Simulation summary

## Na3Ni11Co3O28 [P1]
r2SCAN+rVV10 results
volume per atom: 11 A^3/atom

## KAlS2 [P212121, No. 19]
r2SCAN+rVV10 results
volume per atom: 24 A^3/atom

## NbAu2 [P6/mmm]
PBE results
volume per atom: 18 A^3/atom
measured: volume = 16.89 Å³/atom (diffraction)

## Li2LuYTe4 [R-3m]
HSE06 results
volume per atom: 28 A^3/atom

## Ba2HoCu3O6 [P4/mmm, No. 123]
HSE06 results
volume per atom: 15 A^3/atom

## BaLaV2O6 [P4/mmm, No. 123]
r2SCAN results
volume per atom: 12 A^3/atom

## Li3Ni3ReO8 [R-3m, No. 166]
r2SCAN+U results
volume per atom: 10 A^3/atom

## W9Os2C7 [R-3m, No. 166]
r2SCAN results
volume per atom: 11 A^3/atom

## ScAuGe [P-6m2, No. 187]
r2SCAN results
volume per atom: 19 A^3/atom
measured: ScAuGe (P63mc): volume = 18.34 Å³/atom (diffraction)

## orthorhombic TiNiSi [Pnma, No. 62]
r2SCANh results
volume per atom: 13 A^3/atom
measured: volume = 13.19 Å³/atom (diffraction)

## CrMnB8 [P2/m, No. 10]
r2SCAN results
volume per atom: 7 A^3/atom

## LaPdAs [I41md]
r2SCAN results
volume per atom: 23 A^3/atom